DFT results

At the LDA level, Mn (Im-3m) (P = 10 GPa) shows a DOS within ~0.2 eV of EF of 1.954 states/eV per atom, an average vF of 3.343 10⁵ m/s, a spin polarization near the Fermi level of 12.83 %, a maximum local spin moment of 0.291 μB and a ΔH relative to P63/mmc of 128.3 meV atom⁻¹. In experiments on Mn (α-Mn, I-43m) at ambient pressure, the ordered moment is 1.78 μB (for Mn, second of four inequivalent moments).

According to r²SCAN+rVV10+SOC, Pb2Sn2SeS3 (Cmmm) (+1% uniaxial strain along [001]) has a strain energy per atom of 0.514 meV atom⁻¹ and a stress along the uniaxial loading direction (positive for tension) of 0.595 GPa.

According to r2SCAN, Pt₇V (Fm-3m) (P = 2 GPa) has a DOS within ~0.2 eV of EF of 1.273 states/eV per atom, a spin polarization near the Fermi level of 28.86 % and a maximum local spin moment of 1.954 μB.

According to r2SCAN, Bi₂Si₃O₉ (P6₃/m) ((10-10) plane strained biaxially by -1.5%) has a unit-cell edge length c of 9.373 Å, a D_calc of 5.707 g/cm^3, a mean nearest-neighbor separation of 1.691 Å, a minimum first-shell coordination distance d_min of Bi of 2.148 Å, a longest Bi bond length in the first coordination shell of 2.164 Å and a strain component in the direction normal to (10-10) of 0.671 %.

According to HISS, Al₂Co₅V (R-3m) (remark: doubtful: the run may have ended in a false, metastable or unconverged electronic or spin state) has a total magnetic moment per atom of 0.38 μB/atom.

According to r²SCAN-L, CrO3 (Pm-3m) (remark: not the ground state) has a volume per atom of 8.2 Å^3/atom. Measurements on CrO3 (Ama2) find a volume of 14.71 Å³/atom (diffraction).

At the BEEF-vdW level, Cu₃As₂O₈ (P-1) (-2.25% axial strain in the [100] direction) (remark: not the ground state) shows a total magnetic moment per atom of 0.22 μB/atom.

At the r2SCAN level, Zn₅PbTe₆ (P3m1) shows a harmonic average of the effective mass of holes over crystal directions of 0.352 m₀.

At the SevenNet-0 (machine-learned potential) level, Sc₂LuLa₃O₉ (P3m1) shows a volume per atom of 14.1 Å^3/atom.

At the PBEsol+D3(BJ) level, Li₂O (Pnma) (remark: doubtful) shows a harmonic average of the effective mass of holes over crystal directions of 1.496 m₀.

According to r²SCAN+D3(BJ), Mg3La2LuN3O3 (C2/m) (remark: doubtful) has a harmonic average of the effective mass of holes over crystal directions of 0.931 m₀.

According to r2SCAN, Ga₂Au₂Sr (P4/nmm) (P = 4 GPa) has a volume per atom of 20.4 Å^3/atom.